Task: estimate the r2SCAN result for Cd₅ZnSe₅Te (space group Pmm2, no. 25).
Answer: calculated widest gap near the Fermi level 0.890 eV and calculated gap between filled and empty levels 0.890 eV

Q: What does HSE06 give for a neutral Br vacancy (next to 3 Cd) in CdMnBr4 (space group R-3m) (24-atom cell) (remark: doubtful: the moment doesn't fit the electron count, so bands are partly filled on this k-mesh)?
A: The calculated widest gap near the Fermi level is 1.780 eV, the calculated gap between filled and empty levels is 0.000 eV, the net spin moment of the cell is 20.5 μB and the largest spin moment on one atom is 4.576 μB.

Q: What does HSE06 give for a neutral Li interstitial in Ga5BAs6 (space group Cm) (72-atom cell)?
A: The calculated widest gap near the Fermi level is 0.986 eV and the calculated gap between filled and empty levels is 0.000 eV.

Task: estimate the HSE06 result for an In-on-Cd substitution (In_Cd) (site 4 of 7) in Cd₇S₆Se (space group P1, no. 1) (1/14 substitution).
Answer: calculated widest gap near the Fermi level 1.640 eV and calculated gap between filled and empty levels 0.000 eV

Q: What does rVV10 give for neutral interstitial In (Inᵢ) in In₄Se₃S (space group Pm, no. 6) (supercell size: 32 atoms)?
A: The calculated widest gap near the Fermi level is 0.426 eV and the calculated gap between filled and empty levels is 0.000 eV.

Task: estimate the r2SCAN result for VIn₂AlO₆ (space group R3, no. 146).
Answer: calculated widest gap near the Fermi level 1.990 eV and calculated gap between filled and empty levels 0.625 eV

Task: estimate the PBEsol result for a Mg-on-Ag substitution (Mg_Ag) (site 2 of 4) in Ag₄HgGe₂S₇ (space group Cc, no. 9) (1/8 substitution).
Answer: calculated widest gap near the Fermi level 0.422 eV and calculated gap between filled and empty levels 0.000 eV

Q: What does HSE06 give for a P-on-Ge substitution (P_Ge) in SiGe (space group Pnnm, no. 58) (1/16 substitution)?
A: The calculated widest gap near the Fermi level is 1.058 eV and the calculated gap between filled and empty levels is 0.000 eV.
Measurements on Si0.5Ge0.5 (alloy, amorphous) find an optical gap of 1.43 eV (film, hydrogenated a-Si,Ge:H, about 50 at.% Ge, magnetron sputtered, Tauc plot).

Task: estimate the PBEsol result for Co substituting for Ag in AgAlS2 (space group P3m1) (11.1% Co) (remark: doubtful).
Answer: calculated widest gap near the Fermi level 0.430 eV
As measured, undoped AgAlS2 (I-42d) has a band gap of 3.13 eV (single crystal, room-temperature gap).

Task: estimate the r2SCAN+rVV10 result for a neutral Al vacancy (next to 4 As) in Ga3Al2PAs4 (space group P1) (30-atom cell) (remark: doubtful: the moment doesn't fit the electron count, so bands are partly filled on this k-mesh).
Answer: calculated widest gap near the Fermi level 1.182 eV and calculated gap between filled and empty levels 0.000 eV

Q: What does HSE06 give for a neutral O vacancy (site 3 of 4) in MgZn7O8 (space group C2) (32-atom cell)?
A: The calculated widest gap near the Fermi level is 2.707 eV and the calculated gap between filled and empty levels is 2.707 eV.

Q: What does HSE06 give for a neutral P vacancy (V_P) in pyrite-type PtP₂ (space group Pa3̄, no. 205) (supercell size: 24 atoms)?
A: The calculated widest gap near the Fermi level is 0.247 eV, the calculated gap between filled and empty levels is 0.247 eV, the net spin moment of the cell is 1 μB and the largest spin moment on one atom is 0.309 μB.

Task: estimate the DD-r2SCANH result for beta-cristobalite SiO₂ (space group I4̄2d, no. 122).
Answer: calculated widest gap near the Fermi level 10.74 eV and calculated gap between filled and empty levels 10.74 eV
When SiO2 (amorphous) is measured, the band gap is 9.3 eV (photoconductivity).

Task: estimate the OFR2 result for an Au-on-Ag substitution (Au_Ag) in AgC₄N₃ (space group Ima2, no. 46) (1/6 substitution).
Answer: calculated widest gap near the Fermi level 2.834 eV and calculated gap between filled and empty levels 2.834 eV

Q: What does HSE06 give for HfZrPtSe₆ (space group P3m1, no. 156)?
A: The calculated widest gap near the Fermi level is 0.508 eV and the calculated gap between filled and empty levels is 0.508 eV.

Task: estimate the PBEsol result for an O-on-F substitution (O_F) (next to 1 Fe and 2 Mg) in MgFeF₄ (space group C2/c, no. 15) (1/16 substitution).
Answer: calculated widest gap near the Fermi level 1.224 eV and calculated gap between filled and empty levels 0.027 eV

Q: What does PBEsol give for Ba₂SrCl₆ (space group P6̄2m, no. 189)?
A: The calculated widest gap near the Fermi level is 4.234 eV and the calculated gap between filled and empty levels is 4.234 eV.

Q: What does HSE06 give for a Sb-on-Te substitution (Sb_Te) (next to 3 Cd and 1 Zn) in CdZn₃Se₂Te₂ (space group P3m1, no. 156) (x_Sb = 12.5%)?
A: The calculated widest gap near the Fermi level is 0.246 eV and the calculated gap between filled and empty levels is 0.000 eV.

Task: estimate the TPSSh result for a neutral Te vacancy (V_Te) (site 6 of 7) in W₂Mo₂STe₇ (space group P3m1, no. 156) (supercell size: 36 atoms).
Answer: calculated widest gap near the Fermi level 0.512 eV, calculated gap between filled and empty levels 0.512 eV, net spin moment of the cell 2 μB and largest spin moment on one atom 0.668 μB

Q: What does HSE06 give for high-temperature hexagonal BaAl₂O₄?
A: The calculated widest gap near the Fermi level is 5.613 eV and the calculated gap between filled and empty levels is 5.613 eV.
As measured, BaAl2O4 (P63) has a band gap of 5.8 eV (approximate).

Task: estimate the HSE06 result for a Ta-on-Zr substitution (Ta_Zr) in LiZrPdAl (space group F4̄3m, no. 216) (1/8 substitution).
Answer: calculated widest gap near the Fermi level 1.050 eV and calculated gap between filled and empty levels 0.000 eV

Task: estimate the HSE06 result for Y₃TaO₇ (space group Cmcm, no. 63).
Answer: calculated widest gap near the Fermi level 5.104 eV and calculated gap between filled and empty levels 5.104 eV

Q: What does r2SCAN+D3(BJ) give for a Sr-on-Ba substitution (Sr_Ba) (8-fold site) in Ba₃SiO₅ (space group I4/mcm, no. 140) (1/12 substitution)?
A: The calculated widest gap near the Fermi level is 3.963 eV and the calculated gap between filled and empty levels is 3.963 eV.

Q: What does evGW@r2SCAN give for a neutral O vacancy (V_O) (site 3 of 4) in Na₄TiO₄ (space group P1̄, no. 2) (supercell size: 36 atoms) (remark: doubtful)?
A: The calculated widest gap near the Fermi level is 3.668 eV.